{"compound": "rhombohedral MgHgSe2", "space_group": "R3m", "system": "(0001) biaxial strain, ε_∥ = +1.6%, ε_⊥ = 0", "method": "PBE", "lowest Γ-point phonon frequency excluding acoustic modes (imaginary reported as negative) [1/cm]": 34.83}
{"compound": "Ni6TlAlN2", "space_group": "P4/mmm", "method": "PBE", "average volume per atom [Å3/atom]": 11.4}
{"compound": "orthorhombic In2AlN3", "space_group": "Cmc2_1", "system": "under 20 GPa", "method": "HSE06@PBE", "calculated E_gap [eV]": 1.93}
{"compound": "W2Se3Te", "system": "2D form, uniaxial ΔL/L_0 = -3% along the in-plane direction orthogonal to a shortest lattice vector", "method": "PBEsol", "strain energy [meV/atom]": 11.45, "σ_2D (uniaxial, tensile positive) [N/m]": -3.845}
{"compound": "monoclinic MoRh5", "space_group": "Cm", "method": "LDA", "formation energy from the elements [eV atom⁻¹]": -0.14}
{"compound": "GeWTe8", "space_group": "P422", "method": "PBEsol", "formation energy from the elements [eV atom⁻¹]": 0.11}
{"compound": "alpha-NaH2N", "space_group": "Fddd", "system": "+1.5% uniaxial strain along [001]", "method": "PET-OMAD-S (machine-learned potential)", "average volume per atom [Å3/atom]": 11.5, "observed": "unstrained NaH2N (Fddd): volume 11.79 Å³/atom (diffraction)"}
{"compound": "orthorhombic MnVO4", "space_group": "Cmmm", "system": "(001) biaxial strain, ε = +2%", "method": "PET-OMat-S (machine-learned potential)", "strain energy [meV/atom]": 7.408, "mean biaxial stress (tension positive) [GPa]": 5.760}